We ran SevenNet-l3i5 (machine-learned potential) on VGeW (I4mm) (remark: without LO-TO splitting) and found that its ω_max(Γ) is 223 cm-1.
We ran LDA on Mg2HgZnS4 (P3m1) and found that its hole conductivity effective mass (directional harmonic mean) is 0.413 m_e.
When the Co-Ni compound Co3Ni2 (C2/m) is calculated with GGA-PBEsol, the DOS within ~0.2 eV of E_F is 0.971 states/eV per atom, the spin polarization near the Fermi level is -66.92 %, the G_VRH is 121.6 GPa, the E_Hill is 311.9 GPa, the highest spin magnetic moment among all atomic sites is 1.683 Bohr magnetons and the ν_VRH is 0.282.
When zirconium(IV) telluride (ZrTe2) (R-3m) is calculated with HSE06+D3(BJ), the volume per atom is 29.1 Å³/atom.
We ran SevenNet-l3i5 (machine-learned potential) on B4N2PAs (R3m) (+2.4% uniaxial strain along [11-20]) (remark: without LO-TO splitting) and found that its ω_max(Γ) is 1086 cm-1.
We ran GGA-PBEsol on potassium lithium selenide (KLiSe) (Pnma) and found that its volume per atom is 23.2 Å³/atom. In the lab, KLiSe (P4/nmm) shows a volume of 24.62 Å³/atom (diffraction).
When beryllium cadmium zinc telluride (Be2CdZnTe4) (P3m1) is calculated with AM05, the calculated band gap is 1.34 eV.
We ran r²SCAN on LaPtCu2 (R3m) and found that its frequency of the lowest Γ-point optical mode (negative values denote imaginary frequencies) is 73.79 cm-1.
We ran DD-RSH-CAM on MgZn2C3N6 (C2/m) and found that its calculated band gap is 5.14 eV.
We ran r²SCAN on Si2CGe (Pmn2_1) (+1.2% uniaxial strain along [010]) and found that its lattice constant a is 3.342 Å, its cell length b is 6.360 Å, its unit-cell edge length c is 5.607 Å, its crystallographic density D_x is 3.924 g cm⁻³, its mean nearest-neighbour (NN) spacing is 2.032 Å and its d_min(Si–first shell) is 1.923 Å.
We ran r²SCAN on t-hafnium dioxide (+2.4% biaxial strain in the (100) plane) and found that its unit-cell edge length c is 5.327 Å, its crystallographic density D_x is 10.21 g cm⁻³, its mean nearest-neighbour (NN) spacing is 2.048 Å, its d_min(O–first shell) is 2.035 Å, its first-shell O bond distance (max.) is 2.074 Å and its perpendicular strain ε_⊥ along the (100) normal is -1.877 %. In experiments on unstrained HfO2 (tetragonal, P42/nmc), the density is 10 g/cm³.
When the Cu-Fe-Pt-Ni compound CuFePtNi3 (P4mm) is calculated with r²SCAN, the net magnetic moment μ is 0.91 μB per atom.
When Sc3Se2S2 (C2/m) is calculated with GGA-PBEsol (remark: without LO-TO splitting), the ω_max(Γ) is 325 cm-1.
When MnCo2Pd (P4mm) is calculated with GGA-PBEsol, the K_0 is 190 GPa.
We ran PET-MAD-S 1.6 (machine-learned potential) on bismuth indium fluoride (BiInF4) (C2/c) and found that its G_VRH is 12.72 GPa, its E_Hill is 29.97 GPa, its ν_VRH is 0.178, its polycrystalline longitudinal sound velocity is 2.399 km s⁻¹, its shear sound speed (polycrystalline) is 1.502 km s⁻¹ and its elastic-constant Debye temperature T_D is 182.6 K.
When wurtzite zinc(II) selenide is calculated with WC, the calculated direct gap E_g,dir is 1.169 eV. Experiment gives ZnSe (P63mc) a band gap of 2.8 eV (wurtzite).